Simulation summary

r2SCAN predicts that NbFe4Al7 in P4/mmm has a highest magnetic moment on any atom of 2.37 μB, a μ_0M_s of 0.11 T and an absolute value of the spin polarization at EF of 13 %.
r2SCAN predicts that manganese monoarsenide in P4/nmm has a K0 of 24 GPa. When MnAs (P63/mmc) is measured, the bulk modulus is 28.8 GPa (single crystal, Reuss value from compliances measured by Dörfler and Bärner).
r²SCAN+rVV10 gives the ScCd2Sn(001) surface in P4/mmm an E_surf of 1.0 J m-2.
r²SCAN+rVV10 predicts that YMoB4 in Pbam has a ρ_calc of 5.99 g cm⁻³, an E_compound − E_competing phases of -42 meV per atom and a cohesive energy per atom of 6.61 eV atom⁻¹.
r²SCAN+rVV10 predicts that Cr2Sn2S5 in Pbcm has a highest magnetic moment on any atom of 2.73 μB, a μ_0M_s of 0.00 T and a min(E_non-FM) − EFM of -10 meV per magnetic atom.
r²SCAN+rVV10 predicts that Co2Mn3SiO10(OH)2 in P2/m has a formation enthalpy of -1.9 eV atom⁻¹.
r2SCAN predicts that dilithium oxide in P63/mmc has a magnetic moment of 0.0 μB/atom.
r²SCAN+rVV10 gives Y2ZnAs2Se in R3m a magnetic moment of 0.0 μB/atom.
r²SCAN+rVV10 gives Ga2AlSbSe3 in Cm a volume per atom of 26 Å3/atom.
r²SCAN+rVV10 predicts that zinc-blende silver monoiodide has a volume per atom of 35 Å3/atom. Experiment gives it a volume of 34.31 Å³/atom (diffraction).
r²SCAN+rVV10 predicts that GaSiSb in I41md has a ρ_calc of 4.77 g cm⁻³, an E_compound − E_competing phases of 134 meV per atom and a cohesive energy per atom of 3.55 eV atom⁻¹.
r²SCAN+U gives Cu2Si2O7 in R3 a ρ_calc of 3.14 g cm⁻³ and an E_compound − E_competing phases of 182 meV per atom.
r2SCAN predicts that the (10-14) surface of Fe9Si in R-3m has an E_surf of 2.6 J m-2.
HSE06 predicts that zinc monoxide in Cmmm has a calculated smallest direct gap of 2.33 eV. Experiment gives ZnO (P63mc) a band gap of 3.2 eV (300 K).
r2SCAN gives GaRhF6 in Imma a formation enthalpy of -2.3 eV atom⁻¹.
HSE06 predicts that NaPbSmO4 in P4122 (remark: 4f moments left out) has a magnetic moment of 0.0 μB/atom.
r2SCAN gives NdTi5Sb in P21/m a volume per atom of 22 Å3/atom.
r²SCAN+rVV10 predicts that TeSe2 in P-3m1 (no spin) has a ρ_calc of 5.76 g cm⁻³ and a cohesive energy per atom of 2.64 eV atom⁻¹.
r2SCAN predicts that MgCuZn3 in R3m has a ρ_calc of 6.45 g cm⁻³, a cohesive energy per atom of 2.12 eV atom⁻¹ and a DOS at the Fermi level of 0.261 per eV per atom.
r2SCAN gives Ge3MoN3 in P-3m1 a ρ_calc of 6.35 g cm⁻³, an E_compound − E_competing phases of 79 meV per atom, a cohesive energy per atom of 4.70 eV atom⁻¹ and a DOS at the Fermi level of 0.09 per eV per atom.
r2SCAN predicts that Ti2GeWN6 in Pna21 has a calculated energy band gap of 1.2 eV.
r²SCAN+rVV10 predicts that CoRhZrTe6 in Cm has a formation enthalpy of -0.5 eV atom⁻¹.
r2SCAN predicts that YNbF6 in P63/mmc has a calculated smallest direct gap of 1.08 eV.
r2SCAN predicts that the Co2SbTe(10-11) surface in P-6m2 has an E_surf of 0.8 J m-2.
r2SCAN predicts that aluminum(I) fluoride in P1 has a ρ_calc of 2.98 g cm⁻³, an E_compound − E_competing phases of 58 meV per atom, a cohesive energy per atom of 4.76 eV atom⁻¹ and a DOS at the Fermi level of 0.11 per eV per atom.
r2SCAN predicts that Hf3TaFe8 in P3m1 has a highest magnetic moment on any atom of 2.57 μB, a μ_0M_s of 1.04 T, an absolute value of the spin polarization at EF of 16 % and a min(E_non-FM) − EFM of 46 meV per magnetic atom. In the lab, Hf3TaFe8 (P63/mmc) shows an ordered moment of 1.02 μB (for Fe, 2 K, neutron powder diffraction).
r²SCAN+rVV10 predicts that yttrium monocarbide in P21/c has a magnetic moment of 0.0 μB/atom.
r2SCAN predicts that AgZnAlO3 in P21/m has a formation enthalpy of -2.0 eV atom⁻¹.
r²SCAN+D4 gives S in Pnnm a K0 of 10 GPa. In experiments on S (orthorhombic, Fddd), the bulk modulus is 7.61 GPa.
r²SCAN+rVV10 predicts that W2O2I3 in C2/m (no spin) has a ρ_calc of 7.02 g cm⁻³, a cohesive energy per atom of 4.72 eV atom⁻¹ and a DOS at the Fermi level of 0.377 per eV per atom.
r2SCAN gives marcasite-type ruthenium dinitride a ρ_calc of 7.96 g cm⁻³, an E_compound − E_competing phases of 270 meV per atom, a cohesive energy per atom of 5.03 eV atom⁻¹ and a DOS at the Fermi level of 0.34 per eV per atom.
r2SCAN predicts that the (10-11) surface of HgNiO3 in R-3c has an E_surf of 1.0 J m-2.